## Pt5Pd2Zn [I4/mmm], +2.4% biaxial strain in the (100) plane
r2SCAN meta-GGA results
cell volume per atom: 15 Å³/atom

## NaAlAsH [P63mc]
DFT-LDA results
remark: without LO-TO splitting
highest-frequency Γ mode without LO–TO splitting: 1626 cm-1

## Pt-Ni-Cu compound Pt3Ni4Cu [I4/mmm], at a pressure of 5 GPa
GGA-PBEsol results
remark: doubtful
E_MAE (easy axis > 0): 0.555 meV atom⁻¹
E_MCA/V (easy axis positive): 7.322 MJ/m³

## C12H6Se6 [C2/c], at a pressure of 4 GPa
PET-OMat-S+D3(BJ) (machine-learned potential) results
remark: without LO-TO splitting
highest-frequency Γ mode without LO–TO splitting: 3180 cm-1

## gold nickel vanadium sulfide AuNi2VS4 [P-42m], with the lattice vectors of AgNi2VS4
GGA-PBEsol results
magnetization M: 0.2 μB per atom

## Na2MgSnS4 [I-42m]
HSE06 hybrid DFT results
calculated band gap Eg: 3.3 eV

## Pd6Si [P4/mmm]
r2SCAN meta-GGA results
electronic DOS in a window of about ±0.2 eV centered on the Fermi energy: 0.487 states/eV per atom
shear modulus (VRH average): 56.77 GPa
polycrystalline Young's modulus (Hill): 154.0 GPa
stiffness matrix element C11: 234.2 GPa
stiffness matrix element C12: 165.1 GPa
stiffness matrix element C13: 140.4 GPa

## rhodium, +2.4% [111] uniaxial strain
DFT-LDA results
cell volume per atom: 13 Å³/atom
experiment: unstrained Rh (Fm-3m): volume 13.75 Å³/atom (diffraction)

## C4H3BrN2 [P21/c]
DD-r²SCANH results
calculated min. direct gap: 6.102 eV

## Mn-Fe-Ga-Sn compound Mn4Fe2GaSn [Pmmm]
PET-OMat-S (machine-learned potential) results
remark: without LO-TO splitting
highest-frequency Γ mode without LO–TO splitting: 286 cm-1

## tin tungsten selenide SnWSe4 [P2/m]
r²SCAN+rVV10 results
crystallographic density Dx: 7.091 g/cc
average nearest-neighbour interatomic distance: 2.565 Å
a: 5.924 Å
b lattice parameter: 3.595 Å
c-axis length: 6.808 Å
lattice angle β of the conventional cell: 92.51 degrees

## titanium carbide Ti4C3 [R-3m]
r²SCAN+rVV10 results
electronic DOS in a window of about ±0.2 eV centered on the Fermi energy: 0.418 states/eV per atom